When NbPb2AlO6 [Amm2] (Amm2 order with 67% unlike pairs) is calculated with r2SCAN meta-GGA, the formation enthalpy is -2.3 eV/atom.
We ran PBE+U on PbBVO5 [P31] and found that its formation enthalpy is -2.3 eV/atom.
We ran PBE+U on Cr11AgO17 [R3m] and found that its lattice parameter along the a axis is 5.969 Å and its unit cell dimension c is 35.85 Å.
We ran DFT-LDA on MoTeO4 [Cmmm] and found that its calculated band-gap energy is 0.0 eV.
When CrTaC2 [P4/mmm] is calculated with PET-OMat-S (machine-learned potential), the compression modulus is 244 GPa.
When AlGa2InO6 [R3] is calculated with r2SCAN meta-GGA, the electron effective mass m* is 0.27 m_e.
When BAlNSb [Pmm2] (at 6 GPa) is calculated with DFT-LDA, the near-Fermi-level density of states (DOS, window half-width ≈ 0.2 eV) is 0.214 states/eV per atom and the Fermi-surface average of vF is 7.819 10⁵ m/s.
We ran DFT (PBEsol) on M-YTaO4 [C2/c] and found that its minimum pair distance r_min around Ta sites is 1.871 Å.
We ran r2SCAN meta-GGA on CoPbF4 [I4/mcm] and found that its maximum local spin moment is 2.760 μB.
We ran DFT (PBEsol) on cubic caesium germanium iodide [Pm-3m] and found that its electron effective mass m* is 0.07 m_e.
When Cu2NiSn [Cmcm] is calculated with LAK, the calculated band-gap energy is 0.0 eV.
We ran optB88-vdW on PbC5 [P3m1] and found that its formation enthalpy is 1.3 eV/atom.
When AlGa3P4 [Pmm2] (-3% uniaxial strain along [001], other dimensions held) is calculated with DFT (PBE), the hole conductivity effective mass (directional harmonic mean) is 0.251 m_e, the E_strained − E_unstrained is 7.805 meV per atom and the uniaxial normal stress (compression negative) is -3.865 GPa.
We ran MACE-MPA-0 (machine-learned potential) on NbTaNa2O6 [Amm2] and found that its volume per atom is 13 Å³ per atom.
When LuFe2B2 [I4/mmm] is calculated with DFT (PBE), the volume per atom is 11 Å³ per atom.
When SrRuO3 (SRO) [Imma] is calculated with HSE06 hybrid DFT, the maximum local spin moment is 1.177 μB. Measurements on SrRuO3 (perovskite, Pnma) find an ordered moment of 1.4 μB (for Ru, neutron diffraction).
We ran PBEsol0 on Mg2TiHfO6 [R3] and found that its calculated band-gap energy is 6.3 eV.
We ran DFT (PBE) on Ta2O5 (tantalum(V) oxide) [Pmm2] (at 5 GPa) and found that its calculated lowest direct bandgap is 2.852 eV. When Ta2O5 (Amm2) at ambient pressure is measured, the band gap is 4.0 eV (powder, diffuse reflectance).
When C40 titanium disilicide is calculated with DFT (PBEsol), the near-Fermi-level density of states (DOS, window half-width ≈ 0.2 eV) is 0.419 states/eV per atom, the modulus of rigidity (Hill average) is 122.7 GPa, the E_Hill is 291.0 GPa, the elastic stiffness coefficient c11 is 343.0 GPa, the elastic stiffness coefficient c12 is 57.60 GPa and the elastic stiffness coefficient c13 is 43.49 GPa. Experiment gives TiSi2 (Fddd) a shear modulus of 116.9 GPa (single crystal, Hill average of Nakamura's measured elastic constants) and a Young's modulus of 250 GPa.
When Ag2Cu3NiSn2 [Pm] (+1.5% biaxial strain in the (100) plane) is calculated with DFT (PBE), the longest Sn–neighbour distance in the first coordination sphere is 3.189 Å and the perpendicular strain ε⊥ along the (100) normal is -1.871 %.
We ran optB86b-vdW on NiAs-type zirconium monotelluride and found that its formation enthalpy is -0.9 eV/atom.
We ran PBE+D3(BJ) on Sb4SeTe5 [R-3m] (remark: without LO-TO splitting) and found that its ω_max(Γ) is 177 cm⁻¹.
When AlCo2Ru [Fm-3m] is calculated with DFT (PBE), the magnetic moment per atom is 1.0 μB per atom.
We ran GFN1-xTB (tight binding) on TiSeS [P-3m1] (remark: doubtful: it relaxed to a cell whose proportions differ from the given one's by over 8%) and found that its volume per atom is 18 Å³ per atom.